BiAgCs$_2$Br$_6$ double perovskite
functional: RPBE
bulk elastic modulus: 14 GPa
experimental value: bulk modulus = 27.3 GPa

Mo$_3$Ni$_2$O$_8$ (P6$_3$mc)
functional: r2SCAN
unit-cell edge length a: 5.728 angstrom
unit cell dimension c: 9.909 angstrom
experimental value: a = 5.757, c = 9.88 Å (300 K, powder diffraction)

NaCl-type YbS
functional: HSE06
shear modulus (isotropic average): 44.8 GPa
aggregate Young's modulus: 107 GPa
Poisson's ratio of a randomly oriented polycrystal: 0.192
C11: 140 GPa
C12: 16.5 GPa
C13: 16.5 GPa

Mg$_{48}$Si$_{34}$O$_{147}$H$_{62}$ (Pm)
functional: B3LYP
shear modulus (isotropic average): 38.5 GPa
aggregate Young's modulus: 95.3 GPa
Poisson's ratio of a randomly oriented polycrystal: 0.237
C11: 61.6 GPa
C12: 10.3 GPa
C13: 12.9 GPa